Simulation summary

PET-OMat-S (machine-learned potential) predicts that Sr8N4Se [F-43m] has a K0 of 23 GPa.
DFT-r2SCAN predicts that VTaB4 [P6/mmm] has an E_f of -0.73 eV/atom.
DFT-PBEsol predicts that BiIn2Se [R-3m] (same cell size and shape as In2BiTe) has a lowest zone-center optical phonon frequency (negative if imaginary) of 53.87 cm⁻¹.
PET-MAD-S 1.6 (machine-learned potential) predicts that Li5HF4 [R-3m] (+2% biaxial strain in the (0001) plane) has a strain energy Es of 3.057 meV/atom and an average in-plane stress (tensile positive) of 2.955 GPa.
DFT (LDA) predicts that NiBa2SeO6 [Fm-3m] (remark: not the ground state) has a theoretical electronic band gap of 0.00 eV.
DFT-r2SCAN predicts that PtRbO6Cl [P312] (-0.5% strain applied along the [0001] axis) has a cell parameter a of 4.898 Å, a unit-cell parameter c of 6.316 Å, a ρ of 5.215 g/cm³, a mean nearest-neighbor separation of 1.866 Å, a d_min(Pt–first shell) of 1.986 Å and a longest Pt–neighbour distance in the first coordination sphere of 1.986 Å.
MACE-MPA-0 (machine-learned potential) gives RuNb2 [P-3m1] a lowest zone-center optical phonon frequency (negative if imaginary) of 144.1 cm⁻¹.
DFT-r2SCAN predicts that Zr4CP3 [Pm-3m] has a cell volume per atom of 17.2 Å³/atom.
DFT-r2SCAN predicts that wurtz-stannite Cu2MgSiSe4 (+6.75% shear, axes [010] and [100]) (remark: without LO-TO splitting) has a highest phonon wavenumber at q = 0 (without LO–TO splitting) of 413 cm⁻¹.
DFT-PBEsol predicts that Sc2InN3 [I-4m2] (remark: without LO-TO splitting) has a highest phonon wavenumber at q = 0 (without LO–TO splitting) of 624 cm⁻¹.
SCAN gives Al4GaN5 [Imm2] (remark: doubtful: it includes the strain energy of another functional's geometry) an E_f of -1.48 eV/atom.
evGW@r2SCAN gives C2BiO3 [C2/m] (biaxial ε∥ = -0.8%, (100) plane) a theoretical minimum direct energy gap of 4.946 eV.
SevenNet-l3i5 (machine-learned potential) predicts that CdPbSrO2Br2 [Cm] (remark: without LO-TO splitting) has a highest phonon wavenumber at q = 0 (without LO–TO splitting) of 481 cm⁻¹.
DFT-HSE06 predicts that AuK2F [R-3m] has an E_f of -1.42 eV/atom.
DFT-HSE06 gives AlGa3Sr2 [P-6m2] an E_f of -0.46 eV/atom.
PBEsol+D3 predicts that BCl3 [P63/m] (at 2 GPa) has a cell volume per atom of 20.8 Å³/atom. Measurements on BCl3 (P63/m) at ambient pressure find a volume of 26.21 Å³/atom (diffraction).
DFT-PBEsol predicts that BeCd2S2Se [Imm2] (remark: without LO-TO splitting) has a highest phonon wavenumber at q = 0 (without LO–TO splitting) of 501 cm⁻¹.
DFT (LDA) gives SnGeSeTe [P21/m] a lowest zone-center optical phonon frequency (negative if imaginary) of 31.43 cm⁻¹.
evGW0@PBEsol predicts that CdMg2O3 [P-3m1] has a theoretical minimum direct energy gap of 4.027 eV.
DFT-PBEsol gives In5P3As2 [I-4m2] a stiffness matrix element C33 of 87.69 GPa, a stiffness matrix element C44 of 39.24 GPa, a polycrystalline Poisson's ratio ν (Hill average) of 0.293, an empirically estimated Vickers hardness of 4.501 GPa, a vL (polycrystal) of 4.457 km s⁻¹ and a transverse elastic wave velocity in the polycrystal of 2.413 km s⁻¹.
MACE-MPA-0 (machine-learned potential) predicts that Cu3Al [Pmm2] has an E_f of -0.15 eV/atom. When Cu3Al (phase not stated) is measured, the formation enthalpy is -16.8 kcal/mol (298 K).
DFT-HSE06 predicts that GaPdPt2 [P4/mmm] has a K0 of 205 GPa.
BEEF-vdW gives Cu3IrMg2 [R-3m] a theoretical electronic band gap of 0.00 eV.
HSE12 predicts that PtTiHfS6 [P3m1] has a theoretical minimum direct energy gap of 1.448 eV.
SG4 predicts that Ag2Na2Br3I [P4/mmm] has an effective mass of electrons of 0.22 m_e.
DFT-PBEsol gives Y3HfZn4 [P4/mmm] an E_f of -0.30 eV/atom.
DFT-HSE06 predicts that Ni4CaO8 [R-3m] has a max. atomic spin moment ms of 1.697 Bohr magnetons.
PET-OMat-S (machine-learned potential) predicts that AgHf4N2S [P-6m2] has an E_f of -1.24 eV/atom.
r2SCAN+rVV10 gives HfTi4S4Se6 [P3m1] (-2.4% uniaxial strain along [1-100]) an average DOS within approximately ±0.4 eV of the Fermi level of 0.279 states/eV per atom.
r2SCAN+rVV10 predicts that ZrHf2Se4Te2 [P3m1] (at 2 GPa) has an average DOS within approximately ±0.2 eV of the Fermi level of 0.168 states/eV per atom.
DFT-PBEsol gives AlInPSb [R3m] (biaxial ε∥ = -3.6%, (0001) plane) (remark: without LO-TO splitting) a highest phonon wavenumber at q = 0 (without LO–TO splitting) of 381 cm⁻¹.
MACE-MPA-0 (machine-learned potential) predicts that ZnPdLu2O6 [R-3] has an E_f of -2.31 eV/atom.